| Crystal | Space group | System | Functional | Remark | Result | measured |
|---|---|---|---|---|---|---|
| MoCoSi | P-62m, no. 189 | uniaxial strain ε = +1.5% along [11-20] | GGA-PBE | - | cell parameter a 6.046 Å; c-axis length 3.597 Å; density ρ 7.939 g/cm^3; ⟨d_NN⟩ 2.384 Å; smallest first-neighbour distance of molybdenum 2.513 Å; longest Mo bond length in the first coordination shell 3.185 Å | - |
| CoNi3 | R-3m, no. 166 | - | GGA-PBEsol | - | cell parameter a 2.445 Å; c-axis length 24.06 Å; density ρ 9.397 g/cm^3; ⟨d_NN⟩ 2.442 Å; smallest first-neighbour distance of nickel 2.441 Å; longest Ni bond length in the first coordination shell 2.464 Å | - |
| Ga3AlAs3Sb | Pmm2, no. 25 | - | GFN1-xTB (tight binding) | - | minimum optical phonon frequency ω_min at the Γ point (imaginary modes negative) 18.49 1/cm | - |
| HfSn2GeO8 | Cm, no. 8 | - | GGA-PBE | - | average of the 6 shortest interatomic distances from the Sn site 2.075 Å | - |
| InGa4AsSb4 | R3m, no. 160 | ε_biax = +2% in the (0001) plane, all other strains zero | GGA-PBEsol | - | ⟨d_NN⟩ 2.657 Å; smallest first-neighbour distance of arsenic 2.633 Å; longest As bond length in the first coordination shell 2.649 Å | - |
| ordered Sc0.5In0.5N | P3m1, no. 156 | - | PET-OMat-S (machine-learned potential) | - | formation energy per atom -0.83 eV atom⁻¹ | - |
| ordered CdTe0.5Se0.5 | P-4m2, no. 115 | biaxial ε_∥ = -1.5%, (001) plane | bond-order (force field) | without LO-TO splitting | highest phonon wavenumber at q = 0 (without LO–TO splitting) 222 1/cm | - |
| MoSTe | R3m | - | HSE06@PBE | - | theoretical direct gap E_g,dir 1.988 eV | - |
| Ti3Nb2CN4 | R3m | -2% uniaxial strain along [0001] | GGA-PBEsol | - | volume 9.8 Å^3/atom | - |
| In2GaP2Bi | P3m1 | - | r²SCAN | - | formation energy per atom -0.24 eV atom⁻¹ | - |
| Al2InGaO6 | R3 | - | GGA-PBE | doubtful | harmonic mean of the directional hole effective masses 1.727 m_e | - |
| TaNbN2 | Cm | - | PW91 | doubtful: it includes the strain energy of another functional's geometry | formation energy per atom -1.17 eV atom⁻¹ | - |
| NbCr2AlP4 | Pm, no. 6 | at p = 6 GPa | GGA-PBE | - | net magnetization 0.50 Bohr magnetons per atom | - |
| Sr2WO5 | Pnma, no. 62 | biaxial ε_∥ = +3%, (001) plane | PBE0@PBE | - | theoretical band gap 5.34 eV | unstrained Sr2WO5 (Pna21): band gap 4.0 eV (powder, UV-vis diffuse reflectance) |
| low quartz (silica) | - | - | GGA-PBEsol | - | volume 12.9 Å^3/atom | volume 12.58 Å³/atom (diffraction) |
| PtRhCo2 | R-3m, no. 166 | - | GGA-PBE | - | N(E) within ~0.2 eV of E_F 1.183 states/eV per atom; average band velocity magnitude at E_F 3.437 10⁵ m/s; spin polarization near E_F -50.94 %; highest spin moment of any atom 1.960 μ_B | - |